Simulation summary

1. orthorhombic Pb₂SSeSn₂Te₂ [Pmm2]: r²SCAN volume 31 Å³ per atom
2. Zn2Sn2P2BiSb [P1]: PET-MAD-S 1.6 (machine-learned potential) volume 27 Å³ per atom
3. chalcopyrite CuAlSe$_2$: CAM-B3LYP volume 22 Å³ per atom; vs lab value: volume 21.54 Å³/atom (diffraction)
4. Sc$_6$Zr$_2$Ag [#189]: GGA-PBEsol volume 22 Å³ per atom
5. CoPd$_2$Ni$_5$ [#12]: SevenNet-0 (machine-learned potential) volume 12 Å³ per atom
6. HgGa$_4$Sb$_4$Te [#8]: SevenNet-l3i5 (machine-learned potential) volume 31 Å³ per atom
7. BaZn2O3 [Immm]: MACE-MPA-0 (machine-learned potential) volume 14 Å³ per atom
8. BaVS3 [Cmc21]: r²SCAN (remark: doubtful: this method may have relaxed the cell to another structure than the given one) volume 23 Å³ per atom; vs lab value: volume 21.73 Å³/atom (diffraction)
9. Sr$_4$SiGeF$_{16}$ [#12]: GGA-PBEsol volume 14 Å³ per atom
10. InAlSe$_2$ [#31]: AM05 volume 25 Å³ per atom
11. Mg3SeS2 [Pm]: MS1 volume 24 Å³ per atom
12. SnGe$_3$ [#148]: MACE-MPA-0 (machine-learned potential) volume 24 Å³ per atom